{"compound": "TaCo6Ni", "space_group": "No. 123", "method": "DFT (r2SCAN)", "volume [Å³ per atom]": 11.4}
{"compound": "VMo2C2", "space_group": "No. 166", "method": "DFT (PBEsol)", "enthalpy of formation [eV per atom]": -0.28}
{"compound": "Ti2VSiP5", "space_group": "No. 156", "method": "r²SCAN+rVV10", "largest site-resolved magnetic moment [μB]": 1.42, "net magnetization [T]": 0.00, "abs(P(EF)) [%]": 0.00, "FM stabilisation energy against the most favourable competing order [meV per magnetic atom]": -93}
{"compound": "Zn2PN3", "space_group": "No. 9", "method": "hybrid DFT (HSE06)", "computed Eg [eV]": 4.06, "experiment": "Zn2PN3 (Cmc21): band gap = 3.8 eV (powder, 295 K, diffuse reflectance)"}
{"compound": "Cd4AlPTe4", "space_group": "No. 143", "method": "r²SCAN+rVV10", "density [g/cm^3]": 5.39, "formation energy ΔEcp relative to the most competing phases [meV/atom]": 56, "cohesion energy [eV per atom]": 2.77}
{"compound": "SmCuZnAs2", "space_group": "No. 156", "method": "r²SCAN+U", "modulus of rigidity [GPa]": 34, "Young's modulus E [GPa]": 89}
{"compound": "W4Sb2Se11", "space_group": "No. 143", "method": "optB86b-vdW", "enthalpy of formation [eV per atom]": -0.40}
{"compound": "CsK4BaMg8Ga8(NO)F48·2H2O", "space_group": "No. 1", "method": "DFT (r2SCAN)", "volume [Å³ per atom]": 13.8}
{"compound": "MoSi2-type OsAl2", "method": "hybrid DFT (HSE06)", "computed direct gap Eg^dir [eV]": 2.09, "bandgap calculated with spin–orbit coupling (SOC) [eV]": 1.05}
{"compound": "Sr2Ag2BiAs", "space_group": "No. 59", "method": "r²SCAN+rVV10", "density [g/cm^3]": 6.92, "formation energy ΔEcp relative to the most competing phases [meV/atom]": 16, "cohesion energy [eV per atom]": 3.43, "density of states at the Fermi energy [per eV per atom]": 0.00}
{"compound": "AuVCl6", "space_group": "No. 2", "method": "r²SCAN+U+rVV10", "enthalpy of formation [eV per atom]": -0.91}
{"compound": "K3MnO3", "space_group": "P21/c", "method": "DFT (r2SCAN)", "current spin polarization along the optimal direction [%]": 0.00, "maximum altermagnetic splitting ΔE_max [eV]": 0.00, "avg. altermagnetic splitting ΔE_avg [eV]": 0.000, "energy by which the lowest altermagnetic ordering is favored over its best non-AM competitor [meV per magnetic atom]": -33.9}
{"compound": "Li3In3Sn5(21-30) surface", "space_group": "No. 186", "method": "r²SCAN+rVV10", "WF [eV]": 4.34}
{"compound": "TiWO5", "space_group": "No. 9", "method": "r²SCAN+rVV10", "density [g/cm^3]": 6.61, "formation energy ΔEcp relative to the most competing phases [meV/atom]": 60, "cohesion energy [eV per atom]": 6.66}
{"compound": "VPt2Al3", "space_group": "No. 164", "method": "DFT (r2SCAN)", "remark": "the magnetic order is undecided", "largest site-resolved magnetic moment [μB]": 2.14, "net magnetization [T]": 0.02, "abs(P(EF)) [%]": 6}
{"compound": "cubic perovskite SrTcO3", "system": "j: 0.4, double counting: following, bands: pbesol, kelvin: 600", "method": "PBEsol+DMFT at 600 K with J = 0.4 eV, paramagnetic", "DMFT bandgap Eg in the PM phase [eV]": 0.0, "maximum single-axis long-lived local moment of the paramagnetic phase from DMFT [μB]": 1.27, "largest instantaneous local magnetic moment along one axis from DMFT [μB]": 2.02}
{"compound": "LiMoN2", "space_group": "No. 194", "method": "DFT (r2SCAN)", "density [g/cm^3]": 5.72, "formation energy ΔEcp relative to the most competing phases [meV/atom]": 111, "cohesion energy [eV per atom]": 4.84, "density of states at the Fermi energy [per eV per atom]": 0.56}
{"compound": "Be4AlO4N", "space_group": "P1", "method": "hybrid DFT (HSE06)", "computed direct gap Eg^dir [eV]": 7.00}
{"compound": "NiHf2O6", "space_group": "No. 150", "method": "r²SCAN+U", "enthalpy of formation [eV per atom]": -2.76}
{"compound": "tetragonal LiMnO2", "space_group": "No. 141", "method": "r²SCAN+U", "density [g/cm^3]": 4.22, "experiment": "LiMnO2 (orthorhombic, Pmmn): density = 4.2 g/cm³"}
{"compound": "Ca2ZrO4", "space_group": "P21/c", "method": "DFT (r2SCAN)", "net magnetic moment μ [μB per atom]": 0.00}
{"compound": "MnCrBO4", "space_group": "No. 62", "system": "transition: Néel", "method": "HSE06 fit to orders", "Weiss temperature θ from exchange constants fitted to HSE06 spin-configuration energies [K]": -315}
{"compound": "SrCaCoN2", "space_group": "No. 12", "method": "DFT (r2SCAN)", "density [g/cm^3]": 4.17, "formation energy ΔEcp relative to the most competing phases [meV/atom]": 42, "cohesion energy [eV per atom]": 4.35}
{"compound": "Mn2MoGe", "space_group": "Fm-3m", "system": "double counting: fixed, bands: pbesol, kelvin: 600", "method": "PBEsol+DMFT at 600 K with a fixed double counting, paramagnetic", "DMFT bandgap Eg in the PM phase [eV]": 0.0, "DMFT mass enhancement": 1.32, "linear specific-heat coefficient γ (DMFT, per f.u.) [mJ/(mol K²)]": 5.8, "maximum single-axis long-lived local moment of the paramagnetic phase from DMFT [μB]": 0.19, "largest instantaneous local magnetic moment along one axis from DMFT [μB]": 1.89}